Q: What does DFT (r2SCAN) give for AgFeF4 (silver iron fluoride) (#148)?
A: The calculated lowest direct bandgap is 2.22 eV.

Q: What does hybrid DFT (HSE06) give for lead bismuth oxyiodide (#12)?
A: The calculated lowest direct bandgap is 3.09 eV.

Q: What does DFT (r2SCAN) give for CaBeGe (P4/nmm)?
A: The net spin moment is 0.0 μ_B/atom.

Task: estimate the r2SCAN+U+rVV10 result for hexagonal barium cobaltite.
Answer: density 6.23 g/cc and energy relative to competing phases -38 meV/atom
Experiment gives BaCoO3 (P63/mmc) a density of 6.1 g/cm³ (BaNiO3 type).

Task: estimate the DFT (PBE) result for intermetallic TmAu (#63).
Answer: heat of formation -0.9 eV/atom

Q: What does hybrid DFT (HSE06) give for Ca2LaF7 (calcium lanthanum fluoride) (#139)?
A: The net spin moment is 0.0 μ_B/atom.

Q: What does DFT (r2SCAN) give for chromium niobate (#109)?
A: The bulk modulus is 224 GPa.
Experiment gives CrNbO4 (alloy, P42/mnm) a bulk modulus of 180 GPa.

Task: estimate the hybrid DFT (HSE06) result for Bi2TcO5 (C2/m).
Answer: largest site-resolved magnetic moment 1.41 Bohr magnetons and μ_0M 0.00 T